DFT results

compound & space group & method & energy of formation [eV/atom] & expt. \\
\hline
jadeite (NaAlSi$_2$O$_6$) & No. 15 & r2SCAN & -3.01 & formation enthalpy -3030 kJ/mol (powder, 298.15 K, evaluated HF and molten-salt solution calorimetry) \\
PoOBr2 & C2/m & r2SCAN+rVV10 & -0.71 & - \\
Re$_2$Pd$_2$Ag & No. 164 & BEEF-vdW & 0.00 & - \\
PrPt & No. 63 & PBEsol & -1.03 & formation enthalpy -206.9 kJ/mol, or -1.072 eV/atom (298 K, high temperature calorimetry) \\
defect chalcopyrite CdAl$_2$Te$_4$ & - & HSE06+D3 & -0.51 & - \\
Y2CuO2I3 & Pm & r2SCAN+rVV10 & -2.29 & - \\
NbTc$_2$As & No. 225 & r2SCAN & -0.23 & - \\
GeO$_2$ & No. 59 & HSE06+D3 & -1.59 & GeO2 (phase not stated): formation enthalpy -580 kJ/mol (298 K) \\
InOCl & No. 59 & HSE06+D3 & -1.54 & - \\
ThRu$_2$Si$_2$ & No. 139 & r2SCAN & -0.99 & - \\
La$_2$MgTe$_4$ & No. 227 & r2SCAN & -1.57 & - \\
BaZnF$_4$ & No. 88 & r2SCAN & -3.36 & - \\
ThOCl & No. 166 & r2SCAN+rVV10 & -3.18 & - \\
LiLaSiSe$_4$ & No. 40 & r2SCAN+rVV10 & -1.42 & - \\
Nb$_2$MoO$_6$(SeO$_3$)$_2$ & No. 5 & HSE06+D3 & -1.72 & - \\
AgCu$_2$PS$_4$ & No. 31 & r2SCAN & -0.34 & - \\
K$_2$Te$_2$S & No. 9 & r2SCAN & -0.89 & - \\
PrPtP & No. 194 & r2SCAN & -1.49 & - \\
CuBe$_2$AlTe$_4$ & No. 82 & HSE06+D3 & -0.42 & - \\
HoPtSn & No. 189 & r2SCAN & -1.19 & - \\
CdZn$_{25}$OS$_{25}$ & No. 146 & r2SCAN & -0.99 & - \\
Ba$_3$Cd$_2$Zn$_4$O$_9$ & No. 12 & r2SCAN & -1.93 & - \\
FeBrCl & No. 17 & r2SCAN+rVV10 & -0.85 & - \\
LaGeBO5 & P31 & r2SCAN & -2.78 & - \\
Pd$_2$Pb$_2$Ge & No. 58 & r2SCAN+rVV10 & -0.29 & - \\
Al(CN)$_3$ & No. 225 & r2SCAN+rVV10 & -0.03 & - \\
VIrGe & Pnma & r2SCAN & -0.47 & - \\
half-Heusler TiNiGe & - & r2SCAN & -0.75 & - \\
Cu$_5$Zn$_2$Sc$_2$S$_8$ & No. 6 & r2SCAN & -0.99 & - \\
YRuAl & No. 63 & r2SCAN & -0.58 & - \\
Y$_2$ScO$_3$Br$_3$ & No. 12 & r2SCAN & -3.15 & - \\
TlLaOF$_2$ & No. 166 & vdW-DF-cx & -3.02 & - \\